First-principles data

When ordered Hf0.5Zr0.5O2 (Pc) is calculated with rVV10 (remark: doubtful), the harmonic mean of the directional hole effective masses is 2.625 mₑ.

When Cs2NbF6 (P-3m1) is calculated with GGA-PBEsol, the density of states within about 0.2 eV of the Fermi energy is 1.138 states/eV per atom.

We ran SevenNet-0 (machine-learned potential) on LiMn2Se4 (Fd-3m) and found that its mean atomic volume is 22 Å^3/atom.

In the lab, MgO (rock salt, Fm-3m) shows a band gap of 7.7 eV. We ran PBE0@PBE on wurtzite MgO and found that its computed E_g (direct) is 5.875 eV.

We ran GGA-PBE on thortveitite-type Cd2As2O7 (C2/m) (+1.5% biaxial strain in the (001) plane, other dimensions held) and found that its mean distance to the closest neighbouring atom is 1.826 Å, its smallest first-neighbour distance of oxygen is 1.712 Å and its maximum distance from O to its first-shell neighbors is 1.771 Å.

When Ag2ScAlO4 (P-3m1) is calculated with revPBE, the electron effective mass is 0.45 mₑ.

When a 2D sheet of Sn2S2SeTe is calculated with r2SCAN meta-GGA (remark: doubtful), the work function Φ is 5.2 eV.

We ran GGA-PBEsol on Ga3AlAs2Sb2 (Pmm2) (remark: doubtful: the gap is so narrow that the bands may be crossed or inverted) and found that its computed E_g (direct) is 0.069 eV.

When Ba2TiSnO6 (P4/mmm) is calculated with DFT-LDA, the computed E_g (direct) is 2.831 eV.

We ran SevenNet-0 (machine-learned potential) on HfWTi2O8 (Pm) (-1.5% uniaxial strain along [100]) and found that its elastic strain energy is 0.877 meV/atom and its longitudinal stress in uniaxial tension (+) or compression (−) is -1.586 GPa.

When PbZr3O4F6 (Fm-3m) (-1.5% biaxial strain in the (001) plane) is calculated with GGA-PBEsol, the elastic strain energy is 4.734 meV/atom and the ⟨σ_∥⟩ (tension positive) is -4.076 GPa.

We ran GGA-PBEsol on tetragonal PbTiO3 (P4mm) (at 2.5 GPa) and found that its volume change is -3.267 %.

We ran vdW-DF on Pd2PSb2I (P2_1) and found that its mean atomic volume is 25 Å^3/atom.

We ran MACE-MPA-0 (machine-learned potential) on NiPt2 (Fm-3m) and found that its mean atomic volume is 16 Å^3/atom.

We ran GGA-PBEsol on zinc-blende BP (F-43m) and found that its energy difference ΔE with respect to the wurtzite phase is -9.41 meV/atom.

When Fe2Pt3Co3 (P4mm) is calculated with GGA-PBEsol, the density is 14.50 g cm⁻³, the mean distance to the closest neighbouring atom is 2.510 Å, the a-axis length is 3.735 Å, the unit cell dimension c is 7.170 Å and the Co-site bond length averaged over the 12 nearest neighbours is 2.550 Å.

Measurements on Ba0.5Sr0.5TiO3 (alloy, Pm-3m) find an electronic permittivity of 5.72 (298 K, square of refractive index, film deposited at 40% OMR, refractive index squared). Measurements on Ba0.5Sr0.5TiO3 (alloy, cubic perovskite, Pm-3m) find a refractive index of 2.19 (at 850 nm, 298 K, average over 800-900 nm, polycrystalline PLD film on quartz, transmittance). We ran DFT-LDA on BaSrTi2O6 (Amm2) and found that its ε_∞ (isotropic average) is 6.305 and its long-wavelength refractive index n_∞ averaged over polarisation directions is 2.511.

When NiCoO2 (R-3m) (+0.75% biaxial strain in the (0001) plane) is calculated with GGA-PBEsol, the computed VBM–CBM gap is 0.0 eV.

When ScSnGeSbSe5 (P3m1) (-1% biaxial strain in the (0001) plane) is calculated with r2SCAN0, the computed VBM–CBM gap is 1.3 eV.

When IrCo2 (P-3m1) (+2.4% uniaxial strain along [0001]) is calculated with MACE-MPA-0 (machine-learned potential) (remark: not the ground state), the mean atomic volume is 13 Å^3/atom.

We ran PET-MAD-S 1.6+D3(BJ) (machine-learned potential) on Ca2ZrSnO6 (P4/mmm) (at 7.5 GPa) and found that its mean atomic volume is 13 Å^3/atom.

When Cu4Br3Cl (Pm-3m) is calculated with GGA-PBE (remark: without LO-TO splitting), the top zone-centre optical mode is 139 1/cm.

We ran DFT-LDA on ZnNiPCl (I-4m2) (at 3 GPa) and found that its density of states within about 0.2 eV of the Fermi energy is 0.552 states/eV per atom.

When ScAl2N3 (P3m1) (-1% biaxial strain in the (0001) plane) is calculated with revTPSS, the computed VBM–CBM gap is 2.8 eV.

As measured, unstrained BaTiO3 (tetragonal, P4mm) has a band gap of 3.3 eV. We ran PBEsol0 on tetragonal perovskite BaTiO3 (-0.8% biaxial strain in the (110) plane) and found that its computed VBM–CBM gap is 3.9 eV.

We ran GGA-PBEsol on rutile SnO2 (P4_2/mnm) (remark: doubtful: it includes the strain energy of another functional's geometry) and found that its ΔE relative to R32 is -452.1 meV/atom.

When CeLaZn4 (Imm2) is calculated with GGA-PBEsol, the mean atomic volume is 20 Å^3/atom.

As measured, ZrN (Fm-3m) has a C44 of 138 GPa (rock salt), a Poisson's ratio of 0.25 and a Debye temperature of 515 K (calorimetric, heat capacity). When B1 ZrN is calculated with LAK, the stiffness matrix element C44 is 123.6 GPa, the Poisson's ratio (Hill) is 0.247, the polycrystalline longitudinal sound velocity is 8.016 km/s, the isotropic aggregate V_S is 4.643 km/s and the Debye temperature derived from elastic moduli is 663.5 K.

We ran GGA-PBE on a 2D sheet of NiOCl and found that its total magnetic moment per atom is 0.2 μB/atom.

We ran GGA-PBEsol on SnSiO4 (Pc) (-2% biaxial strain in the (001) plane) and found that its electron effective mass is 0.56 mₑ.

We ran SevenNet-0 (machine-learned potential) on Ni3Sn4 (C2/m) (+1% biaxial strain in the (001) plane) and found that its elastic strain energy is 1.048 meV/atom and its ⟨σ_∥⟩ (tension positive) is 0.909 GPa.

We ran RPBE on a 2D sheet of BN and found that its minimum optical phonon frequency ω_min at the Γ point (imaginary modes negative) is 776.0 1/cm.